Calculated properties

| Compound | Symmetry | System | Functional | Calculated minimum direct band gap [eV] | measured |
|---|---|---|---|---|---|
| CuCNS | P6₃mc, no. 186 | uniaxial strain ε = -0.8% along [11̄00] | r²SCAN0 | 4.548 | CuCNS (rhombohedral beta-CuCNS, R3m): smallest direct gap = 3.84 eV (film, UV-vis absorption) |
| C14H4S12 | P-1 | +2% uniaxial strain along [010] | r²SCAN+D3(BJ) | 1.228 | - |
| CuAgAs₂O₄ | P1, no. 1 | - | DFT-PBEsol | 2.047 | - |
| Cs₂Na₂HfS₄ | C222, no. 21 | - | DFT-r2SCAN | 3.789 | - |
| Y₂C₃N₆ | C2/m, no. 12 | - | DFT-HSE06 | 3.797 | - |
| C₄H₅NO₄S | P1̄, no. 2 | biaxially strained by +3% in the (001) plane | optB88-vdW | 3.807 | - |
| Cd₇HgS₇Se | R3m, no. 160 | - | DFT-HSE06 | 1.109 | - |
| Bi₂Sb₂Te₃S₃ | Pm, no. 6 | - | r²SCAN+rVV10 | 0.228 | - |